Q: What does DFT-r2SCAN give for orthorhombic Au4Al in Cmmm, #65?
A: The atomic volume is 18.1 Å³ per atom.
In the lab, Au4Al (P213) shows a volume of 16.59 Å³/atom (diffraction).

Task: estimate the DFT-r2SCAN result for Ca4AlSn8 in Pmm2.
Answer: DOS at EF with SOC 0.52 per eV per atom

Task: estimate the DFT-r2SCAN result for rhombohedral LaRh2IrGa4 in R-3m, #166.
Answer: nearest-neighbour Ir–Ga distance 2.56 angstrom, nearest-neighbour Rh–Ga distance 2.57 angstrom and nearest-neighbour La–Ga distance 3.12 angstrom

Q: What does DFT-r2SCAN give for orthorhombic Ti4Mn3Pt in Pmmm, #47?
A: The CIE 1976 lightness is 78, the CIE a* is 2, the b* (CIELAB color) is 0.00 and the CIELAB chroma C* is 2.

Q: What does r2SCAN+rVV10 give for orthorhombic Y2AuTe in Cmcm, #63?
A: The nearest-neighbour Y–Au distance is 2.92 angstrom and the nearest-neighbour Y–Te distance is 3.07 angstrom.

Q: What does DFT-r2SCAN give for hexagonal LaIrGa in P-62m, #189?
A: The bulk resistivity times mean free path along the axis where the product is largest is 21.6 ×10⁻¹⁶ Ω m².

Task: estimate the DFT-r2SCAN result for tetragonal ordered Ca2Mg0.5Zn2.5 in P4/mmm, #123.
Answer: Ca-3d N(EF) per eV per Ca atom 0.64 and Zn-3d N(EF) per eV per Zn atom 0.006

Q: What does DFT-r2SCAN give for orthorhombic Na5VO4F2 in Amm2, #38?
A: The nearest-neighbour V–O distance is 1.72 angstrom and the nearest-neighbour Na–F distance is 2.19 angstrom.

Q: What does DFT-r2SCAN give for orthorhombic MoNi3P2 in Pmc2_1, #26?
A: The unscreened Drude plasma energy is 2.07 eV, the lowest bare plasma energy over all polarisations is 1.27 eV, the lowest plasmon frequency is 22.46 eV, the solar energy absorption of an opaque layer is 46 %, the T_vis of a 10 nm film is 23 % and the hyperbolic bandwidth is 0.00 eV.

Task: estimate the DFT-r2SCAN result for tetragonal Y2Ni3RhGe4 in P-4m2, #115.
Answer: ΔEf -0.77 eV per atom

Task: estimate the DFT-r2SCAN result for tetragonal Ta4Nb3Ru in P4/mmm, #123.
Answer: incompressibility 209 GPa

Q: What does DFT-r2SCAN give for tetragonal Mg3NbRh4 in I4/mmm, #139?
A: The unscreened Drude plasma energy is 3.92 eV, the lowest bare plasma energy over all polarisations is 3.83 eV, the lowest plasmon frequency is 14.20 eV, the localized surface plasmon resonance quality factor −ε1/ε2 at 633 nm is 0.01, the solar energy absorption of an opaque layer is 41 % and the T_vis of a 10 nm film is 21 %.